r2SCAN gives NdSe2 (neodymium diselenide) (space group P21/c, no. 14) a cell volume per atom of 25 A^3/atom.
r2SCAN+rVV10 gives CuInTeS (space group Cc, no. 9) a cell volume per atom of 25 A^3/atom.
r2SCAN gives antiperovskite La3AlN a cell volume per atom of 27 A^3/atom.
r2SCAN predicts that La6WO12 (space group R-3) (no spin) has a cell volume per atom of 16 A^3/atom.
HSEsol predicts that MnCu3Si8P12 (space group P1, no. 1) has a cell volume per atom of 18 A^3/atom.
r2SCAN gives Cr3RhN (space group Pm-3m, no. 221) (nonmagnetic calculation) a cell volume per atom of 11 A^3/atom.
r2SCAN gives TaCo2B2 (space group C2/m, no. 12) a cell volume per atom of 10 A^3/atom.
HSEsol gives CsLuCdTe3 (space group Cmcm, no. 63) a cell volume per atom of 36 A^3/atom. When it is measured, the volume is 36.40 Å³/atom (293 K, diffraction).
r2SCAN predicts that Na2BaHg2O4 (space group P4/nbm, no. 125) has a cell volume per atom of 19 A^3/atom.
PBEsol gives Hf4AlN2 (space group Cmcm) a cell volume per atom of 15 A^3/atom.
r2SCAN gives RuNbO4 (space group I41md, no. 109) a cell volume per atom of 11 A^3/atom.
HSE06+D3 predicts that P2Te3 (space group R-3m) has a cell volume per atom of 24 A^3/atom.
r2SCAN gives Zr5N6 (space group C2/m) a cell volume per atom of 13 A^3/atom.
r2SCAN predicts that Ti7W(CO3)16 (space group P-1, no. 2) has a cell volume per atom of 12 A^3/atom.
r2SCAN gives L21 ThAu2In a cell volume per atom of 23 A^3/atom. When ThAu2In (Fm-3m) is measured, the volume is 22.09 Å³/atom (diffraction).
r2SCAN+rVV10 predicts that face-centered cubic nickel has a cell volume per atom of 10 A^3/atom. Experimentally, Ni (Fm-3m) has a volume of 10.94 Å³/atom (diffraction).
r2SCAN gives PtCuIn4 (space group P4/mmm, no. 123) a cell volume per atom of 21 A^3/atom.
r2SCAN gives alpha-Bi2O3 (space group P21/c) (no spin) a cell volume per atom of 17 A^3/atom. In the lab, Bi2O3 (P21/c) shows a volume of 16.51 Å³/atom (diffraction).
r2SCAN gives TmCuGa3 (space group I4mm) a cell volume per atom of 17 A^3/atom.
r2SCAN gives LiAuGa (space group P63/mmc) a cell volume per atom of 16 A^3/atom.
r2SCAN predicts that ErRh6Ge4 (space group P-6m2, no. 187) has a cell volume per atom of 15 A^3/atom.
r2SCAN gives Gd2Zr2N3 (space group C2/m) a cell volume per atom of 16 A^3/atom.
r2SCAN+U predicts that Y8MgNi3F32 (space group C2/m) has a cell volume per atom of 13 A^3/atom.
r2SCAN+U predicts that Mg2MnF6 (space group P-31m, no. 162) has a cell volume per atom of 11 A^3/atom.